Calculated properties

Q: What does hybrid DFT (HSE06) give for Ca2SnSe2S2 (space group #55)?
A: The volume is 24.5 Å³ per atom.

Task: estimate the LDA+SOC result for Hf2S2SeTe (space group #156).
Answer: density of states within about 0.2 eV of the Fermi level 0.222 states/eV per atom

Q: What does r²SCAN+rVV10 give for V3Cu2 (space group #139) (at 4 GPa)?
A: The calculated band gap is 0.00 eV.

Q: What does r²SCAN+SOC give for TaRh2 (space group #194)?
A: The density of states within about 0.2 eV of the Fermi level is 0.818 states/eV per atom.

Q: What does WC give for MgZn3S2Se2 (space group #160)?
A: The energy of formation is -0.84 eV per atom.

Q: What does r²SCANh give for ordered Sn0.6Si0.3Ge0.1 (space group #160)?
A: The calculated band gap is 0.26 eV.

Task: estimate the PBE0+SOC result for Al4GeSiO10 (space group Amm2).
Answer: calculated band gap 7.16 eV

Task: estimate the r²SCAN+SOC result for Cu3AsS4 (space group P-43m).
Answer: density of states within about 0.2 eV of the Fermi level 0.279 states/eV per atom

Q: What does PBE0 give for cubic MnZrF6 (-0.5% biaxial strain in the (001) plane)?
A: The net moment is 0.62 μB per atom.

In the lab, GeO2 (P42/mnm) shows a volume of 9.26 Å³/atom (diffraction).
Task: estimate the DFT (r2SCAN) result for GeO2 (space group #46).
Answer: volume 19.2 Å³ per atom

Q: What does LDA (VWN) give for TiV2S4Se2 (space group P-3m1)?
A: The net moment is 0.15 μB per atom.

Q: What does hybrid DFT (HSE06) give for Y2In2BN5 (space group #166)?
A: The density is 6.877 g/cm³, the mean distance to the nearest neighbour is 2.254 Å, the lattice constant a is 3.279 Å, the lattice constant c is 37.98 Å and the mean distance from the B site to its 6 nearest neighbours is 2.099 Å.

Task: estimate the HSE12 result for InGa4As2N2Sb (space group Cm) (remark: doubtful: it includes the strain energy of another functional's geometry).
Answer: energy of mixing from InGa4As4Sb and InGa4N4Sb in the Cm structure 81.50 meV/atom

Q: What does DFT (r2SCAN) give for RuPt3 (space group I4/mmm)?
A: The resistivity times mean free path, ρλ (in the basal plane) is 5.056 10⁻¹⁶ Ω m² and the resistivity times mean free path, ρλ (along c) is 9.269 10⁻¹⁶ Ω m².

Q: What does rVV10 give for TaMn3S8 (space group #166)?
A: The elastic constant C13 is 14.72 GPa, the elastic constant C33 is 46.04 GPa, the elastic constant C44 is 5.67 GPa, the highest zone-centre vibration of the computed cell is 372.3 cm⁻¹, the largest spin moment on one atom is 2.568 μB and the Poisson's ratio (Hill average) is 0.290.

Q: What does hybrid DFT (HSE06) give for Hf2NbBi (space group P4/mmm)?
A: The lowest optical phonon at the zone centre (negative if imaginary) is 96.11 cm⁻¹.

Experimentally, unstrained V2AlC (MAX phase, P63/mmc) has a band gap of 0 eV (a metal, no gap).
Q: What does hybrid DFT (HSE06) give for V2AlC MAX phase (space group P63/mmc) (-1% biaxial strain in the (11-20) plane)?
A: The calculated band gap is 0.00 eV.

Task: estimate the DFT (LDA) result for Na2CdSnO4 (space group #82).
Answer: calculated band gap 1.54 eV

Q: What does DFT (r2SCAN) give for ordered In0.5Ga0.5S (space group #31) (-2.4% uniaxial strain along [010])?
A: The energy relative to the unstrained cell is 3.614 meV/atom and the uniaxial stress, positive in tension is -1.905 GPa.

Q: What does optPBE-vdW give for CdZn3Se3Te (space group #156)?
A: The bulk modulus is 47 GPa.

Task: estimate the DFT-PBEsol result for BaTeSeS (space group Pmm2) (remark: doubtful: the cell and its end members may not have kept one structure).
Answer: energy of mixing from BaTeSe2 and BaTeS2 in the P4mm structure 13.52 meV/atom

Q: What does hybrid DFT (HSE06) give for Ag2In2TeSe3 (space group #5)?
A: The mean electron mass is 0.09 electron masses.

Task: estimate the hybrid DFT (HSE06) result for La3BiSe3 (space group #12).
Answer: mean distance from the Se site to its 4 nearest neighbours 2.992 Å

Task: estimate the MS1 result for A15 V3Sn (space group Pm-3n) (+1% biaxial strain in the (001) plane, other dimensions held).
Answer: density of states within about 0.2 eV of the Fermi level 1.399 states/eV per atom, energy relative to the unstrained cell 3.520 meV/atom and mean in-plane stress, positive in tension 4.214 GPa

Task: estimate the DFT (r2SCAN) result for PbMgSSe (space group #115) (on the lattice of CdMgSSe) (remark: without LO-TO splitting).
Answer: top optical phonon 441 cm⁻¹

Q: What does DFT-PBEsol give for La2AgIn3 (space group #156) (at 1.5 GPa) (remark: without LO-TO splitting)?
A: The top optical phonon is 163 cm⁻¹.

Q: What does LMBJ give for wurtzite-derived Zn2PN3 (-1% uniaxial strain along [100])?
A: The calculated smallest direct gap is 4.607 eV.

Q: What does DFT (LDA) give for chalcopyrite CdSnAs2?
A: The volume is 27.1 Å³ per atom.

Q: What does DFT (LDA) give for ZrCo2P2 (space group #164) (at 3 GPa)?
A: The volume is 13.3 Å³ per atom.

Task: estimate the rev-vdW-DF2 result for TaCoIr2 (space group #119).
Answer: density of states within about 0.2 eV of the Fermi level 0.948 states/eV per atom and mean Fermi velocity 2.623 10⁵ m/s

Task: estimate the r²SCAN-L result for ScTi2N2 (space group #71).
Answer: density of states within about 0.2 eV of the Fermi level 0.536 states/eV per atom

Task: estimate the DFT-PBEsol result for ordered Ga0.5Al0.5N (space group #122).
Answer: energy relative to the P-4m2 structure -1.52 meV/atom